Pb3SnS4 (#38), (001) plane strained biaxially by +1.6%, remaining dimensions unchanged by r²SCAN → calculated smallest direct gap 1.334 eV
Y2Se3 (C2/m) by DFT-LDA → calculated smallest direct gap 1.461 eV
gallium(III) selenide (#109) by GW (G0W0 from r2SCAN) → calculated smallest direct gap 3.206 eV [lab value: Ga2Se3 (α, sphalerite, F-43m): smallest direct gap 2.1 eV]
AuCoS2 (#194) by HSE → calculated smallest direct gap 2.330 eV, mh* (harmonic average over directions) 0.556 m₀
rock salt lead telluride (#225) by DSH → calculated smallest direct gap 0.989 eV [lab value: smallest direct gap 0.32 eV (rocksalt, 300 K, direct)]
Tl3NbO4 (#44), at 2 GPa by RS-DDH → calculated smallest direct gap 3.912 eV
ordered Sc0.5Al0.5N (#156) by MS0 → calculated smallest direct gap 3.506 eV
AlB7N8 (#156), -0.5% biaxial strain parallel to (0001) by r²SCAN → calculated smallest direct gap 5.071 eV
GaAl2N3 (#119), uniaxial [001] strain of -1.5% by PBE0 → calculated smallest direct gap 5.365 eV [lab value: GaAl2N3 (alloy, P63mc): band gap 4.87 eV (film, optical transmittance and reflectance)]
KLiCdS2 (#156) by TPSSh → calculated smallest direct gap 2.478 eV
ordered Mg0.8Zn0.2S0.2Se0.8 (#160) by PBE0 → calculated smallest direct gap 3.736 eV
SnTiO3 (#11), lattice parameters set to PbTiO3 values by CAM-B3LYP → calculated smallest direct gap 6.240 eV
Ga2Al2In3P7 (Imm2) by GGA-PBEsol → calculated smallest direct gap 1.441 eV
CuGaI4 (#82), at 1 GPa by r2SCAN+SOC → calculated smallest direct gap 1.856 eV
ordered KCuSe0.25S0.75 (#44), +1.2% biaxial strain parallel to (010) by r²SCAN → calculated smallest direct gap 0.707 eV
La2SeO5 (#39) by rev-vdW-DF2 → calculated smallest direct gap 3.557 eV